Computed values

* trigonal YLuIn<sub>2</sub>O<sub>6</sub> (P-3m1, #164): DFT-LDA electron band mass 0.30 m_0
* 4Hb-TaS<sub>2</sub>: LDA+SOC DOS within ~0.4 eV of E<sub>F</sub> 0.534 states/eV per atom
* AlB3N4 (Amm2): r2SCAN meta-GGA hole effective mass (harmonic mean over directions) 1.140 m_0
* monoclinic Al<sub>2</sub>Ti<sub>2</sub>O<sub>7</sub> (C2/c, #15): r2SCAN meta-GGA minimum distance from O to its nearest neighbors 1.755 Å, maximum first-shell O–neighbour separation r<sub>max</sub> 1.973 Å
* Mg4CdZnS6 (P2/m): r2SCAN meta-GGA E<sub>form</sub> -1.3 eV/atom
* tetragonal Cs<sub>2</sub>GeCl<sub>3</sub>Br (I4mm, #107): DD-PBE0 (remark: doubtful: differences from other cells or methods may come from unequal k-meshes, smearings or other settings) calculated bandgap 2.8 eV
* cubic perovskite KYbF3 (Pm-3m): SevenNet-l3i5 (machine-learned potential) Voigt–Reuss–Hill shear modulus 29.58 GPa, modulus of elasticity (Hill average) 75.35 GPa, elastic stiffness c11 124.6 GPa, elastic stiffness c12 20.90 GPa, elastic stiffness c44 19.95 GPa, Hill-averaged Poisson ratio 0.274
* hexagonal ZrSSe (P6<sub>3</sub>mc, #186): r2SCAN+rVV10 hole effective mass (harmonic mean over directions) 0.358 m_0, Voigt–Reuss–Hill shear modulus 21.11 GPa, modulus of elasticity (Hill average) 52.74 GPa, elastic stiffness c11 126.9 GPa, elastic stiffness c12 27.46 GPa
* CaSn2Bi2 (R-3m): BEEF-vdW (remark: doubtful: it includes the strain energy of another functional's geometry) E<sub>form</sub> -0.2 eV/atom
* tetragonal Fe<sub>5</sub>CoNi<sub>2</sub> (I4/mmm, #139), +2% biaxial strain parallel to (001): MACE-MPA-0 (machine-learned potential) strain energy per atom 4.349 meV atom⁻¹, ⟨σ<sub>∥</sub>⟩ (tension positive) 2.754 GPa
* tetragonal Cu<sub>2</sub>ZnO<sub>4</sub> (I4<sub>1</sub>/a, #88), (001) biaxial strain, ε<sub>∥</sub> = +2.4%, ε<sub>⊥</sub> = 0: DFT (PBEsol) strain energy per atom 10.29 meV atom⁻¹, ⟨σ<sub>∥</sub>⟩ (tension positive) 7.191 GPa
* HfNb2TiO8 (P2/m): HSE06 hybrid DFT calculated bandgap 0.0 eV
* monoclinic PbSn<sub>2</sub>ZnSe<sub>4</sub> (P2/m, #10): r2SCAN meta-GGA V/N 26 Å3/atom
* tetragonal Ga<sub>7</sub>N<sub>5</sub>P<sub>2</sub> (I-4m2, #119), +1% axial strain in the [001] direction: r2SCAN meta-GGA average transverse strain -0.324 %
* Sc3Sb2Te (C2/m), C2/m order: SCAN+rVV10 calculated bandgap 0.0 eV
* cubic CaLu<sub>2</sub>O<sub>4</sub> (Fd-3m, #227): DFT (PBEsol) bulk modulus B 129 GPa
* monoclinic C<sub>2</sub>MgN<sub>2</sub>Se<sub>2</sub> (P2<sub>1</sub>/c, #14), at 4.5 gigapascals: r2SCAN+D3(BJ) V/N 16 Å3/atom
* trigonal ZrSeTe (P3m1, #156), +1.2% biaxial strain parallel to (0001): rev-vdW-DF2 DOS within ~0.2 eV of E<sub>F</sub> 0.256 states/eV per atom, strain energy per atom 2.600 meV atom⁻¹, ⟨σ<sub>∥</sub>⟩ (tension positive) 1.223 GPa
* tetragonal Fe<sub>2</sub>AgGa<sub>3</sub> (P4/mmm, #123), ferromagnetic order: DFT (PBEsol) E<sub>form</sub> -0.1 eV/atom
* orthorhombic Y<sub>2</sub>ScZn<sub>6</sub>Al<sub>6</sub> (Fmmm, #69), -2.4% axial strain in the [001] direction: DFT (PBEsol) V/N 17 Å3/atom
* cinnabar (HgS) (P3<sub>2</sub>21, #154), at 0.5 gigapascals: DD-r2SCANH calculated lowest direct bandgap 2.583 eV; vs observed: HgS (P3221) at ambient pressure: band gap 2.0 eV
* CsBiS2 (R3m): r2SCAN meta-GGA bulk modulus B 40 GPa
* cubic Cs<sub>2</sub>AgBiBr<sub>6</sub> (Fm-3m, #225), +1.2% biaxial strain parallel to (001): DFT-LDA V/N 34 Å3/atom
* orthorhombic Al<sub>2</sub>P<sub>4</sub>N<sub>3</sub>As<sub>3</sub> (Amm2, #38), keeping the Al<sub>2</sub>B<sub>4</sub>N<sub>3</sub>As<sub>3</sub> lattice: HSE12s+SOC calculated bandgap 0.0 eV
* tetragonal GaSnBi (I4mm, #107), (100) biaxial strain, ε<sub>∥</sub> = +1%, ε<sub>⊥</sub> = 0: SCAN calculated bandgap 0.0 eV
* trigonal BaIrSnO<sub>6</sub> (P312, #149): SevenNet-l3i5 (machine-learned potential) (remark: without LO-TO splitting) ω<sub>max</sub>(Γ) 644 cm-1
* KInC2O6 (R-3): MACE-MPA-0+D3(BJ) (machine-learned potential) bulk modulus B 54 GPa
* trigonal Pb<sub>3</sub>Cd<sub>5</sub>S<sub>8</sub> (P3m1, #156): r2SCAN meta-GGA cell parameter a 4.208 Å, lattice constant c 29.98 Å, crystallographic density D<sub>x</sub> 5.200 g/cm^3, average nearest-neighbor distance ⟨d<sub>NN</sub>⟩ 2.611 Å
* Pd3Co2In2 (C2/m), -1.5% biaxial strain in the (100) plane: DFT (PBEsol) spin polarisation near the Fermi level -49.63 %, maximum site-projected spin moment 1.501 Bohr magnetons, strain energy per atom 2.991 meV atom⁻¹, ⟨σ<sub>∥</sub>⟩ (tension positive) -2.294 GPa
* Hf4AlC3 (P63/mmc), +1% biaxial strain in the (11-20) plane: LAK DOS within ~0.4 eV of E<sub>F</sub> 0.204 states/eV per atom
* hexagonal AlB<sub>2</sub> (P6/mmm, #191), +3% axial strain in the [11-20] direction: HSE06 hybrid DFT calculated bandgap 0.0 eV
* trigonal Cd<sub>4</sub>Sn<sub>2</sub>STe<sub>5</sub> (P3m1, #156): DFT (PBEsol) elastic stiffness c33 78.46 GPa, elastic stiffness c44 26.19 GPa, Hill-averaged Poisson ratio 0.325, speed of sound (longitudinal, polycrystalline) 3.506 km s⁻¹, v<sub>t</sub> (polycrystal) 1.786 km s⁻¹, Debye temperature (elastic) 198.9 K